DFT results

Formula  Symmetry  Case  Functional  Remark  Result  expt.
VZrN2  P-3m1  -  DFT (PBE)  -  net spin moment 0.21 μB/atom  -
BiY4AsO4  C2/m  -  vdW-DF  -  volume per atom 20.2 Å³ per atom  -
Bi2Se3O10  C2/c  -1.2% biaxial strain in the (001) plane  DFT (PBE)  -  volume per atom 15.7 Å³ per atom  unstrained Bi2Se3O10 (C2/c): volume = 14.59 Å³/atom (173 K, diffraction)
NiCoFe2  P4/mmm  +0.5% uniaxial strain along [001]  PET-OMat-S (machine-learned potential)  -  energy difference ΔE with respect to the unstrained lattice 0.102 meV/atom; tension-positive uniaxial stress 0.559 GPa  -
Ge  P4_32_12  -  Tersoff (force field)  -  Voigt–Reuss–Hill shear modulus 22.03 GPa; Young's modulus E in the Hill approximation 54.13 GPa; ΔE (vs. P63/mmc phase) 484.7 meV/atom; Poisson's ratio (Hill) 0.229; Vickers hardness (empirical model) 3.326 GPa; speed of sound (longitudinal, polycrystalline) 3.363 km s⁻¹  Ge (Fd-3m): shear modulus = 54.8 GPa, Young's modulus = 129 GPa, Poisson's ratio = 0.28, microindentation hardness = 7.644 GPa, longitudinal speed of sound = 5400 m/s (low frequency)
ReMoSe4  P-6m2  -  PBE+D3(BJ)  -  ΔHf -0.39 eV atom⁻¹  -
NbTiSr2O6  P4/mmm  -  vdW-DF-cx  -  average DOS within approximately ±0.2 eV of the Fermi level 0.201 states/eV per atom  -
rocksalt PbSe  -  -  GW (G0W0 from PBE)  -  theoretical Eg^dir 0.589 eV  smallest direct gap = 0.29 eV (rocksalt, 300 K)
NiAs-type SnAu  -  -1% uniaxial strain along [11-20]  PET-MAD-S 1.6 (machine-learned potential)  without LO-TO splitting  maximum zone-center phonon frequency (no LO-TO splitting) 159 cm-1  -
MgCl2  R-3m  on the lattice of FeCl2  rev-vdW-DF2  -  theoretical Eg^dir 5.940 eV  unstrained MgCl2 (R-3m): band gap = 9.2 eV
Si3GeSn2  Imm2  -  DFT-LDA  without LO-TO splitting  maximum zone-center phonon frequency (no LO-TO splitting) 444 cm-1  -
NbRuBa2O6  P4/mmm  -  r2SCAN meta-GGA  -  average DOS within approximately ±0.2 eV of the Fermi level 0.196 states/eV per atom; DOS spin polarization near EF -72.96 %; largest local spin magnetic moment μ_spin 0.869 μ_B  -
MgGePBi  R3m  -1.6% uniaxial strain along [1-100]  PBE+SOC  doubtful  average DOS within approximately ±0.2 eV of the Fermi level 0.368 states/eV per atom  -
ordered Sn0.125Ge0.875  P-43m  -  DFT-LDA  doubtful  average DOS within approximately ±0.2 eV of the Fermi level 0.037 states/eV per atom  -
orthorhombic SnAg3  -  -2.4% biaxial strain in the (001) plane  MACE-MPA-0 (machine-learned potential)  -  volume per atom 19.1 Å³ per atom  unstrained SnAg3 (Pmmn): volume = 18.49 Å³/atom (diffraction)
CuI  -  free-standing 2D crystal, -3% uniaxial strain in its plane, at right angles to a shortest lattice vector  PBEsol+D3(BJ)  -  conduction band minimum below the vacuum level 2.54 eV  -